Computed values

vdW-DF-cx predicts that an atomically thin sheet of graphite (carbon) (space group P63/mmc) (2 layers thick) has a work function φ of 4.39 eV. Experiment gives C (graphene, P63/mmc) a work function of 4.39 eV (monolayer, threshold X-PEEM).

PW91 predicts that TiNbGa2(110) surface (space group Pmmm) (t_film = 6.8 Å) has a work function φ of 4.45 eV.

WC gives As substituting for Te in a sheet of HfSeTe (8.33% As) a work function φ of 5.02 eV.

GGA-PBE gives alpha-tungsten silicide(001) surface (t_film = 7.8 Å) a work function φ of 4.53 eV. In experiments on WSi2 (I4/mmm), the work function is 4.62 eV.